First-principles data

CoFe (R-3m) by PW91 → magnetic moment 1.84 μB/atom [observed: CoFe (CsCl type (B2), Pm-3m): saturation moment per atom 2.35 μB (atomically ordered)]
HfTi2VO8 (Pmmm), -1% uniaxial deformation along [001] by PBEsol → magnetic moment 0.08 μB/atom
Ni2PdSn (F-43m), constrained to the Ni2CuSn lattice by revPBE → magnetic moment 0.00 μB/atom
VReS2Te2 (P-6m2), at 1 GPa by r2SCAN+rVV10 → magnetic moment 0.21 μB/atom
La2TiVO6 (Fm-3m) by PBEsol+U → magnetic moment 0.30 μB/atom
YTiO3 (R3c) by HSE06 → magnetic moment 0.20 μB/atom [observed: YTiO3 (orthorhombic GdFeO3-type perovskite, Pnma): saturation moment per atom 0.168 μB (single crystal, 5 K, SQUID magnetometry)]
Sr2ZrRuO6 (I4/m), under biaxial strain of -2.4% in the (100) plane by PBEsol → magnetic moment 0.20 μB/atom
Mn3Fe3Pb2 (P-6m2), constrained to the Mn3Fe3Sn2 lattice by PBEsol → magnetic moment 1.38 μB/atom
SrLa2CoO5 (I4/mcm) by PBE+U → magnetic moment 0.00 μB/atom
FeCoPtNi (Pmmm), +2% biaxial strain in the (001) plane by PBEsol → magnetic moment 1.43 μB/atom [observed: unstrained Fe0.25Co0.25Ni0.25Pt0.25 (alloy, Fm-3m): saturation moment per atom 1.456 μB (50 K, isothermal magnetization curve)]
cubic perovskite RbMnF3 (Pm-3m), +1% uniaxial strain along [110] by LDA → magnetic moment 0.00 μB/atom
RuRhCo2 (P3m1), under biaxial strain of +1.5% in the (0001) plane by PBEsol → magnetic moment 0.76 μB/atom
TlMnZrF7 (Cmcm) by r2SCAN → magnetic moment 0.50 μB/atom
Li4NbCu3O8 (C2/m), (001) in-plane biaxial strain of +4.5%, no out-of-plane cell relaxation by PBEsol (remark: doubtful) → magnetic moment 0.18 μB/atom
Sr2ZrMnO6 (P4/mmm) by PW91 (remark: not the ground state) → magnetic moment 0.30 μB/atom
O3-NaRuO2, -3% uniaxial deformation along [0001] by r2SCAN → magnetic moment 0.25 μB/atom